Calculated properties

When WIrO4 in Cmmm, #65 (+1% biaxial strain in the (100) plane) is calculated with PET-OMAD-S (machine-learned potential), the E_strained − E_unstrained is 3.812 meV atom⁻¹ and the mean in-plane stress σ∥ (positive = tensile) is 5.376 GPa.
We ran LAK on Hf3Fe in P4/mmm, #123 (remark: doubtful: it includes the strain energy of another functional's geometry) and found that its E − E(Cmcm) is -49.65 meV atom⁻¹.
When Cr2PdTe6 in P-31m, #162 (at 2 GPa) is calculated with DFT (LDA), the magnetization M is 0.54 μ_B/atom.
We ran DFT-r2SCAN on YSn3 in I4/mmm and found that its atomic volume is 26.6 Å³/atom.
We ran DFT-PBEsol on CoPtNiSi3 in Pmm2, #25 (-1.2% uniaxial strain along [100]) and found that its theoretical Eg is 0.00 eV.
When CrTe1.5 (alloy, P-31c) is measured, the saturation moment per atom is 0.72 μB (5 K, magnetisation isotherm). When Cr2Te3 in R-3, #148 is calculated with AM05, the magnetization M is 1.21 μ_B/atom.
When TiMoN in I41md, #109 is calculated with DFT-PBEsol, the theoretical Eg is 0.00 eV.
We ran PBEsol+DMFT on Mn3Co5 in Pmm2 and found that its largest paramagnetic-state d-shell local moment at long times is 0.621 μ_B, its largest instantaneous d-shell magnetic moment is 2.159 μ_B and its quasiparticle mass enhancement is 1.643.
When Y2Pt in Pnma, #62 is calculated with DFT-PBEsol, the formation energy per atom is -0.92 eV atom⁻¹.
We ran DFT-PBEsol on CoAg7 in Fm-3m, #225 (on the lattice of CoPd7) and found that its DOS within ~0.2 eV of EF is 0.696 states/eV per atom, its DOS spin polarization near EF is -60.83 %, its Hill shear modulus is 61.91 GPa, its isotropic Young's modulus in the Voigt–Reuss–Hill (VRH) scheme is 170.3 GPa, its second-order elastic constant C11 is 269.3 GPa and its second-order elastic constant C12 is 206.8 GPa.
We ran DFT-PBEsol on WPt4 in I4/m and found that its DOS within ~0.2 eV of EF is 0.847 states/eV per atom.
When Sc2Pt6B in Fm-3m, #225 is calculated with PET-MAD-S 1.6 (machine-learned potential), the atomic volume is 15.2 Å³/atom.